Computed values

Calculations on orthorhombic Mn2IrO4 (space group Cmmm) with PBEsol yield a volume of 10.9 Å³ per atom.
With r2SCAN, we obtain for monoclinic HfTiSiGe (space group P21/m) (+1.6% biaxial strain parallel to (001)) a density of states within about 0.2 eV of the Fermi level of 0.368 states/eV per atom, an energy relative to the unstrained cell of 6.539 meV/atom and a mean in-plane stress, positive in tension of 3.932 GPa.
Calculations on monoclinic FePt2Ni (space group P2/m) with SevenNet-l3i5 (machine-learned potential) yield a shear modulus (Hill average) of 68.69 GPa, a Young's modulus (Hill average) of 188.1 GPa, a Poisson's ratio (Hill average) of 0.369, a longitudinal speed of sound in a polycrystal of 4.679 km/s, a transverse speed of sound in a polycrystal of 2.129 km/s and an elastic Debye temperature of 297.7 K.
Calculations on tetragonal NpCuPO (space group P4/nmm) with r2SCAN yield a volume of 14.7 Å³ per atom. Experimentally, it has a volume of 14.57 Å³/atom (100 K, diffraction).
Calculations on orthorhombic Si2CN4 (space group Aea2) (-1.5% biaxial strain parallel to (010)) with GFN1-xTB (tight binding) yield a theoretical smallest direct gap of 3.921 eV.
Calculations on rhombohedral TiTaCr2C4 (space group R-3m) with PBEsol yield a density of states within about 0.2 eV of the Fermi level of 0.695 states/eV per atom.
Calculations on BiInOS2 (space group P4/nmm) with LDA yield an electron effective mass of 0.30 electron masses.
Calculations on tetragonal Ti3Mo4 (space group I4/mmm) (-1.6% biaxial strain parallel to (001)) with HSEsol yield a theoretical band gap of 0.00 eV.
With HSE06, we obtain for orthorhombic LaMnGe (space group Pmmn) (UUDD spin arrangement) a theoretical band gap of 0.00 eV.
With r2SCAN, we obtain for Rh (space group Fm-3m) (+2.4% uniaxial strain along [111], other dimensions held) a theoretical band gap of 0.00 eV. In the lab, unstrained Rh (Fm-3m) shows a band gap of 0 eV (a metal, no gap).
Calculations on orthorhombic CaCu2O3 (space group Pmmn) with PET-OMat-S (machine-learned potential) yield a volume of 12.7 Å³ per atom.
Calculations on hexagonal ZrRhGa (space group P63/mmc) with SevenNet-l3i5 (machine-learned potential) yield an elastic Debye temperature of 185.3 K.
Calculations on rhombohedral BaZrP2 (space group R-3m) with rev-vdW-DF2 yield a theoretical band gap of 0.00 eV.
Calculations on Na2LiSbS4 (space group I-4) (I-4 order with 33% unlike pairs) with MACE-MPA-0 (machine-learned potential) (remark: doubtful: it relaxed to a cell whose proportions differ from the given one's by over 8%) yield a formation energy of -0.57 eV per atom.
With mBJ, we obtain for trigonal ZrSb2O6F2 (space group P-3m1) an electron effective mass of 0.63 electron masses.
Calculations on hexagonal Co3Ni (space group P63/mmc) with TPSS yield a volume of 10.5 Å³ per atom.
Calculations on hexagonal CsZrI3 (space group P63/mmc) with MACE-MPA-0 (machine-learned potential) yield a volume of 42.2 Å³ per atom.
Calculations on hexagonal CrN (chromium nitride) (space group P63/mmc) with LDA (remark: doubtful: it includes the strain energy of another functional's geometry) yield a formation energy of -0.96 eV per atom. In the lab, CrN (Fm-3m) shows a formation enthalpy of -121 kJ/mol (298 K).
With r2SCAN, we obtain for orthorhombic Ta3W3Ti2 (space group Immm) a longest distance from Ti to its first shell of neighbours of 3.337 Å.
Calculations on NbMo3Se7Te (space group P3m1) (+1% biaxial strain in the (0001) plane) with r²SCAN+D3(BJ) yield a lattice constant a of 3.404 Å, a lattice constant c of 25.95 Å, a density of 6.766 g/cm³, a mean distance to the nearest neighbour of 2.568 Å, a shortest distance from Te to its first shell of neighbours of 2.709 Å and a longest distance from Te to its first shell of neighbours of 2.709 Å.
Calculations on Mg2GdPd (space group I4/mmm) with PBEsol yield a volume of 20.1 Å³ per atom.
With SOGGA11, we obtain for CaMn2P2 (space group I4/mmm) (spins alternating (100) planes) a density of states within about 0.4 eV of the Fermi level of 1.013 states/eV per atom and a largest spin moment on one atom of 0.000 μB. Experimentally, CaMn2P2 (P-3m1) has an ordered moment of 4.2 μB (single crystal, for Mn, 6 K, single-crystal neutron diffraction).
Calculations on Hg4ZnSeTe4 (space group I-4m2) (+1% biaxial strain in the (001) plane) with Stillinger-Weber (force field) yield a volume of 31.7 Å³ per atom.
Calculations on rhombohedral ZnInPTe (space group R3m) with HSE06 yield a volume of 27.2 Å³ per atom.